Calculated properties

B1 TaC
functional: DFT (PBE)
volume: 11.2 Å³ per atom
expt.: volume = 11.04 Å³/atom (diffraction)

BaDy2CuO5 (Pnma)
functional: BLYP
volume: 14.6 Å³ per atom
expt.: volume = 13.81 Å³/atom (diffraction)

K3NaSn3Se8 (P4/nbm)
functional: DFT (PBEsol)
volume: 29.9 Å³ per atom

delta-NbN
functional: revPBE
volume: 10.9 Å³ per atom
expt.: volume = 10.50 Å³/atom (diffraction)

rhombohedral S
functional: r²SCAN+D3
volume: 23.3 Å³ per atom
expt.: volume = 23.56 Å³/atom (183 K, diffraction)

delta-Ni2Si
functional: HSE06+D3
volume: 10.2 Å³ per atom
expt.: volume = 10.92 Å³/atom (diffraction)

rhombohedral SbI3 (R-3, no. 148)
functional: r²SCAN+D4
volume: 42.2 Å³ per atom
expt.: volume = 42.20 Å³/atom (diffraction)

ZrGeO4 (I41/a)
functional: RPBE
volume: 11.0 Å³ per atom
expt.: volume = 10.41 Å³/atom (diffraction)

tetragonal Nb5Ge3
functional: optB88-vdW
volume: 16.8 Å³ per atom

B2 ZrCo (Pm-3m)
functional: B3LYP
volume: 17.3 Å³ per atom
expt.: volume = 16.09 Å³/atom (diffraction)

stage-1 RbC8
functional: r²SCANh
volume: 13.2 Å³ per atom

monoclinic Cu2GeS3
functional: HSE06+D3
volume: 17.8 Å³ per atom

Ag5SbS4 (Cmc21, no. 36)
functional: r²SCAN0
volume: 21.4 Å³ per atom
expt.: volume = 20.87 Å³/atom (diffraction)

Cs2HgSn3S8 (P212121, no. 19)
functional: DFT (PBE)
volume: 34.9 Å³ per atom
expt.: volume = 30.25 Å³/atom (293 K, diffraction)

monoclinic Bi2O3
functional: revPBE+D3
volume: 16.4 Å³ per atom
expt.: volume = 16.51 Å³/atom (diffraction)

IrSn2 (Fm-3m, no. 225)
functional: DFT (PBE)
volume: 22.2 Å³ per atom
expt.: volume = 21.22 Å³/atom (diffraction)

Ba2SmInTe5 (Cmc21, no. 36)
functional: HSE06+D3
volume: 34.5 Å³ per atom
expt.: volume = 35.76 Å³/atom (153 K, diffraction)

sulvanite Cu3NbS4
functional: optB88-vdW
volume: 20.8 Å³ per atom
expt.: volume = 20.80 Å³/atom (294 K, diffraction)

CoPS3 (C2/m, no. 12)
functional: revPBE
remark: it relaxed far from the starting structure
volume: 26.1 Å³ per atom

YVO4 (I41/amd, no. 141)
functional: vdW-DF2
volume: 14.1 Å³ per atom
expt.: volume = 13.28 Å³/atom (diffraction)

RbSn2Br5 (I4/mcm, no. 140)
functional: revPBE
volume: 40.2 Å³ per atom

Zn3P2S8 (P-4n2, no. 118)
functional: rev-vdW-DF2
volume: 21.2 Å³ per atom
expt.: volume = 21.31 Å³/atom (diffraction)

W5B21 (P63/m, no. 176)
functional: revTPSS
volume: 8.4 Å³ per atom

Ni3P (I-4, no. 82)
functional: AM05
volume: 10.5 Å³ per atom
expt.: volume = 10.98 Å³/atom (diffraction)